First-principles data

Formula; Symmetry; Case; Theory; Volume [Å³/atom]; experiment
CuAlCl4; I-4; -; SG4; 26.5; CuAlCl4 (Pna21): volume 25.06 Å³/atom (293 K, diffraction)
wurtzite MgSe; -; (0001) in-plane biaxial strain of +1%; r²SCAN; 26.6; -
In2Al5As4Bi3; R3m, rhombohedral; -; r²SCAN; 28.2; -
Ti3Al2; R-3m; -; PET-OMat-S (machine-learned potential); 16.6; -
CuCdScS3; Cm, monoclinic; -; r²SCAN; 22.3; -
RaBaSrSe3; C2/m, monoclinic; -; PET-MAD-S 1.6 (machine-learned potential); 35.7; -
delta′-NbN; P63/mmc; -1.5% uniaxial strain along [1-100]; LDA; 10.4; unstrained NbN (P63/mmc): volume 10.55 Å³/atom (diffraction)
Ca3Mg3Ga2; P-62m; -; r²SCAN; 26.8; -
K2Na2MgZn3P4; Fmm2, orthorhombic; under uniaxial strain of +3% in the [100] direction; PBEsol; 21.3; -
BaSrHf3S8; Cm, monoclinic; -; LDA; 24.8; -
FeB-type TiSi; -; (001) in-plane biaxial strain of +0.5%; SevenNet-l3i5 (machine-learned potential); 15.0; -
LaCoCu2; R3m, rhombohedral; -; PBEsol; 17.4; -
NbAl; P21/m; -; r²SCAN; 16.7; -
La3Zn2Ga; P4/mmm, tetragonal; (100) in-plane biaxial strain of -0.75%; r²SCAN+SOC; 26.4; -
Hf3Fe2Ni; P4/mmm; +3% uniaxial strain along [100]; WC; 15.2; -
C15 NbCr2; Fd-3m, cubic; -; HISS+SOC; 13.4; volume 14.13 Å³/atom (diffraction)
CdN2F2; C2/m, monoclinic; -; r²SCAN+D3(BJ); 15.8; -
SnBr2; C2/m, monoclinic; under an applied pressure of 8 GPa; rVV10; 26.3; -
Ba2Pt3Ga; Pmm2, orthorhombic; -; PBEsol; 25.3; -
CaC2-type BaO2; -; under uniaxial strain of +0.75% in the [110] direction; CHGNet 0.3.0 (machine-learned potential); 17.5; unstrained BaO2 (I4/mmm): volume 16.52 Å³/atom (diffraction)
BaSi2; P6/mmm; -1% uniaxial strain along [11-20]; AM05; 24.3; unstrained BaSi2 (P6/mmm): volume 26.87 Å³/atom (diffraction)
Cu2HgSiS4; Pc, monoclinic; -; r²SCAN+rVV10; 19.0; -
BaZrN2; P4/nmm; -; PBEsol; 17.9; -
ScCdSn; Cmcm, orthorhombic; -; HSEsol; 21.7; -
PdAlSn; F-43m, cubic; -; MS-B86bl; 19.5; -
Ti2MoWGe4Si4; C222, orthorhombic; -; optPBE-vdW; 15.1; -
NaCd2InS4; I-42m, tetragonal; -; HSE06; 26.1; -
BaPt5; P6/mmm, hexagonal; -; HSE06; 19.2; -
Lu2AsTe; R-3m; -; r²SCAN; 25.1; -
SrAu3Ag2; P6/mmm; -; vdW-DF-cx; 21.3; -
Cu2AlGaTe4; I-4, tetragonal; -; PET-OMAD-S (machine-learned potential); 27.0; -
In7As2Sb5; R3m, rhombohedral; -; PET-MAD-S 1.6 (machine-learned potential); 33.0; -